DFT results

When Ca<sub>2</sub>PF (P2<sub>1</sub>/c) is calculated with the RPA on formation and cohesion (on PBEsol's orbitals), the cohesive energy by the RPA is 4.05 eV per atom and the formation energy by the RPA is -2.31 eV per atom.
We ran DFT (r2SCAN) on Sr2PdTeO6 (P21/c) and found that its formation energy is -1.9 eV/atom.
We ran DFT (r2SCAN) on CsNi3PbSn4 (P3m1) and found that its volume is 27 Å³/atom.
We ran DFT (r2SCAN) on La2Cu3Si (P6/mmm) and found that its density is 6.47 g/cm³, its energy above competing phases is 57 meV/atom, its cohesive energy is 4.41 eV/atom and its states at Fermi level is 0.71 per eV per atom.
We ran DFT (r2SCAN) on CsLiCdS2 (I-4m2) and found that its formation energy is -1.3 eV/atom.
When intermetallic La<sub>2</sub>Cd<sub>7</sub>In<sub>2</sub>Bi<sub>9</sub> (Cm) is calculated with DFT (r2SCAN), the formation energy is -0.2 eV/atom.
When KMoF<sub>6</sub> (potassium molybdenum fluoride) (P4<sub>2</sub>/mcm) is calculated with r2SCAN+U, the theoretical least direct gap is 1.63 eV.
When K<sub>4</sub>PdSe<sub>4</sub> (potassium palladium selenide) (Ama2) is calculated with r2SCAN+rVV10, the theoretical band gap is 0.8 eV.
We ran hybrid DFT (HSE06) on α-CuGaO<sub>2</sub> and found that its magnetic moment is 0.0 μB/atom.
We ran hybrid DFT (HSE06) on KLiNiP2 (Cmcm) and found that its theoretical least direct gap is 1.57 eV.
When SrCo<sub>4</sub>O<sub>8</sub> (strontium cobalt oxide) (C2/m) is calculated with r2SCAN+U, the theoretical least direct gap is 1.47 eV.
We ran DFT (r2SCAN) on intermetallic TaRe<sub>3</sub> (Pm-3m) (without spin polarization) and found that its shear modulus is 66 GPa and its Young's modulus is 185 GPa.
When Sm3NiAl3Ge2 (P-62m) is calculated with DFT (r2SCAN), the volume is 20 Å³/atom.
We ran G0W0 from HSE06 on NaMnF4 (C2/m) (start: HSE06) and found that its band gap by G0W0 from HSE06 is 6.78 eV, its least direct gap within one spin by G0W0 from HSE06 is 6.86 eV, its splitting of the conduction edge between the spins by G0W0 from HSE06 is 1.48 eV and its splitting of the valence edge between the spins by G0W0 from HSE06 is 2.20 eV.
When SiO2 (hexagonal) is measured, the density is 2650 kg/m³ (298 K). When SiO2 (phase not stated) is measured, the cohesive energy is 1864.9 kJ/mol (standard enthalpy of atomization). When moganite (SiO<sub>2</sub>) is calculated with DFT (r2SCAN), the density is 2.63 g/cm³, the energy above competing phases is -388 meV/atom and the cohesive energy is 6.47 eV/atom.
We ran DFT-PBE on cubic double perovskite BiCs2F6Na and found that its theoretical least direct gap is 5.16 eV.
When TaNbBe4 (Immm) is calculated with DFT (r2SCAN), the density is 7.47 g/cm³, the energy above competing phases is 26 meV/atom, the cohesive energy is 5.15 eV/atom and the states at Fermi level is 0.32 per eV per atom.
In the lab, Cl (Cmce) shows a volume of 28.35 Å³/atom (100 K, diffraction). We ran r2SCAN+rVV10 on Cl (Cmce) and found that its volume is 26 Å³/atom.
When Cs2LiVF6 (I4/mmm) is calculated with r2SCAN+rVV10, the theoretical band gap is 1.1 eV.
We ran DFT (r2SCAN) on Ca2Ir2Hg (Immm) and found that its bulk modulus is 92 GPa.
When CsKSe (cesium potassium selenide) (P-62m) is calculated with r2SCAN+rVV10, the magnetic moment is 0.0 μB/atom.
When Fe<sub>2</sub>O<sub>2</sub>(OH)Cl·H<sub>2</sub>O (P2<sub>1</sub>) is calculated with DFT-PBE, the magnetic moment is 0.0 μB/atom.
We ran r2SCAN+rVV10 on ZnBe3ReN5 (Cc) and found that its volume is 9 Å³/atom.
When ZnMnFeF<sub>6</sub> (zinc manganese iron fluoride) (P4<sub>2</sub>nm) is calculated with r2SCAN+U, the magnetic moment is 0.0 μB/atom.
When K2NiI6 (P4/mnc) (gap: HSE06, wavelength: 589, thickness: 500) is calculated with r2SCAN+rVV10 with independent particles and HSE06's gap, where absorption reaches 1 per μm (remark: by direct transitions alone, 0.28 eV above the indirect gap), the photon energy at which absorption reaches 1 per μm is 0.74 eV.
We ran DFT (r2SCAN) on CuInP<sub>2</sub>Se<sub>6</sub> (P31c) and found that its formation energy is -0.3 eV/atom.
We ran DFT (r2SCAN) on LaMn3Ni3 (P63/mmc) and found that its magnetic moment is 0.0 μB/atom.
We ran DFT (r2SCAN) on TcAs (Pnma) and found that its magnetic moment is 0.0 μB/atom.
We ran r2SCAN+rVV10 on KCu<sub>4</sub>S<sub>3</sub> (potassium copper sulfide) (P4/mmm) and found that its volume is 17 Å³/atom.
We ran hybrid DFT (HSE06) on BaTa2Se4 (Cmm2) and found that its theoretical band gap is 0.9 eV.
When LiCaAlF6 (P-31c) is measured, the optical gap is 11.07 eV (VUV absorption edge at 112 nm) and the density is 2.99 g/cm³ (trigonal, 300 K). When LiCaAlF<sub>6</sub> (lithium calcium aluminum fluoride) (P-31c) is calculated with hybrid DFT (HSE06), the theoretical least direct gap is 10.16 eV, the density is 2.96 g/cm³ and the energy above competing phases is -21 meV/atom.
We ran DFT (r2SCAN) on MgCoNi<sub>6</sub>H<sub>2</sub> (magnesium cobalt nickel hydride) (Fm-3m) and found that its density is 7.80 g/cm³, its energy above competing phases is 81 meV/atom, its cohesive energy is 3.93 eV/atom and its states at Fermi level is 0.71 per eV per atom.